* ordered Sn₀.₂Ge₀.₈Te (C2/m): SevenNet-l3i5 (machine-learned potential) G_VRH 30.64 GPa, VRH-averaged elastic modulus E 75.65 GPa, polycrystalline Poisson's ratio ν (Hill average) 0.234, polycrystalline longitudinal sound velocity 3.793 km s⁻¹, speed of sound (shear waves, polycrystal) 2.234 km s⁻¹, Debye temperature Θ_D from the average sound velocity 241.8 K
* lead diiodide (PbI₂) (Pnma): MGGAC electron effective mass 0.40 m_e
* NbAs (I41md), +2.25% shear strain between [100] and [001]: DFT (LDA) E_strain 2.025 meV per atom, shear stress component 1.946 GPa
* ordered CdSe₀.₂₅Te₀.₂₅S₀.₅ (Amm2), -0.8% (100) biaxial strain: DFT (LDA) V/N 27.1 Å³/atom
* CuNi₅ (P4/mmm): DFT (LDA) net spin moment 0.44 μB per atom
* NbHfSrNaO₆ (F4̄3m), under biaxial strain of +3% in the (001) plane, other dimensions fixed: DFT-r2SCAN calculated direct gap E_g,dir 2.780 eV
* Y4Ir3Au (P4/mmm), +3% uniaxial strain along [100]: DFT-PBEsol D(E) averaged from about 0.2 eV below to about 0.2 eV above E_F 0.467 states/eV per atom, E_strain 2.449 meV per atom, uniaxial tensile stress (negative in compression) 1.362 GPa
* Al₃Cu₂Ni₂ (I4mm): DFT-r2SCAN unit-cell edge length a 2.920 angstrom, lattice constant c 19.81 angstrom, mass density 6.400 g/cm3, average distance from each atom to its closest neighbor 2.478 angstrom, shortest Al–X distance (X in the first shell) 2.416 angstrom, maximum first-shell bond length around aluminum 3.048 angstrom
* ordered SrAgP₀.₅Sb₀.₅ (P6̄m2), +3% (101̄0) biaxial strain: HSE12s+SOC E_strain 12.65 meV per atom, average of the two in-plane principal stresses (tension taken as positive) 2.440 GPa
* inverse Heusler CoMn₂Si (F4̄3m): DFT-r2SCAN (remark: doubtful) bulk elastic modulus 166 GPa
* GaAlPSb (P-4m2): TASK orientationally averaged effective hole mass (harmonic average) 0.224 m_e
* silicon diselenide (SiSe₂) (C222₁): PBEsol+D3(BJ) V/N 26.0 Å³/atom; vs experimental value: SiSe2 (Ibam): volume = 28.28 Å³/atom (diffraction)
* ordered HgSe₀.₂Te₀.₈ (I4̄m2), applied [001]–[110] shear of +3.6%: Stillinger-Weber (force field) E_strain 2.412 meV per atom, shear stress component 0.642 GPa
* Ge2SSe (Pmn21), +1.6% biaxial strain in the (010) plane: r2SCAN+rVV10 maximum first-shell bond length around sulfur 2.467 angstrom
* ScYCSe (P6₃mc): PET-OMAD-S (machine-learned potential) bulk elastic modulus 107 GPa
* KAlSe2 (I-42d): MS2 orientationally averaged effective hole mass (harmonic average) 0.859 m_e